Computed values

Crystal	Symmetry	Case	lab value	Theory	Remark	Result
Rb2CdPbTe4	P4_2/mcm, #132	-	-	PBEsol	-	formation energy -0.51 eV/atom
Zr4PtGa	I422, #97	-	-	MS-B86bl	doubtful: it includes the strain energy of another functional's geometry	formation energy -0.66 eV/atom
ZnCu2Al3	P4/mmm, #123	-	-	optB88-vdW	-	density of states within about 0.2 eV of the Fermi level 0.294 states/eV per atom
W2CoAg	Pmm2	at 2 GPa	-	r2SCAN	-	volume 14.5 Å³/atom
Ni4FeGa5	P4/mmm, #123	-	-	PET-OMat-S (machine-learned potential)	-	volume 12.3 Å³/atom
NbNi3Ge2	P6_3/mmc, #194	-	-	MS2	-	calculated band gap 0.00 eV
rock-salt YN	Fm-3m	+3.38% shear strain between [001] and [110]	unstrained YN (Fm-3m): smallest direct gap = 1.45 eV (powder, optical absorption edge)	WC	doubtful: the gap is so narrow that the bands may be crossed or inverted	calculated smallest direct gap 0.431 eV
TlAsH4	C2, #5	-	-	PBEsol	-	electron effective mass 0.54 m_e
Ge2ZrF8	C2/m, #12	-	-	rev-vdW-DF2	-	formation energy -2.93 eV/atom
AgInSe2	R-3m, #166	-	AgInSe2 (I-42d): volume = 27.27 Å³/atom (diffraction)	PBEsol	-	volume 21.6 Å³/atom
chalcopyrite AgAlSe2	I-42d	-0.5% uniaxial strain along [001]	unstrained AgAlSe2 (chalcopyrite, I-42d): band gap = 2.55 eV	HSE03	-	calculated band gap 2.13 eV
Nb2W3Sn	Cmmm, #65	at the lattice parameters of V2W3Sn	-	r2SCAN	-	mean distance to the nearest neighbour 2.708 Å; mean distance from the Nb site to its 14 nearest neighbours 2.913 Å
Zn3CuS4	P-43m, #215	-	-	r2SCAN	-	bulk modulus 80 GPa
Sn3CuNi2	R-3c	-	-	MS2	-	density of states within about 0.4 eV of the Fermi level 0.466 states/eV per atom
CrPt	Pmma	-	-	LDA	not the ground state; doubtful	lowest optical phonon at the zone centre (negative if imaginary) 87.54 cm⁻¹
Y3Si	Pm-3m, #221	-	-	LDA	-	calculated band gap 0.00 eV
SnPbCd2Br4I4	P-1, #2	(100) in-plane biaxial strain of +2.25%	-	B3LYP	-	calculated smallest direct gap 3.547 eV
TaIr	Cmcm, #63	-	-	MACE-MPA-0 (machine-learned potential)	-	lowest optical phonon at the zone centre (negative if imaginary) 74.85 cm⁻¹
Cs2KSbF6	Fm-3m	-	-	r2SCAN	-	median energy of the optical transitions 11.88 eV
Hf6CoSe2	P-62m	+2.4% uniaxial strain along [1-100]	-	r2SCAN	-	volume 18.8 Å³/atom
WHfS4	P-6m2	-	-	HSE06+D3(BJ)	-	calculated band gap 0.00 eV
Sc2Ga4AlInO12	C2, #5	+2% axial strain along [100] at fixed cross-section	-	r2SCAN	doubtful	hole mass (harmonic mean over directions) 2.384 m_e
Ti5Ir6Cu	Immm, #71	-	-	PBEsol	without LO-TO splitting	highest zone-center phonon 318 cm-1
Cu5O8	F-43m	-	-	r2SCAN	doubtful	formation energy -0.42 eV/atom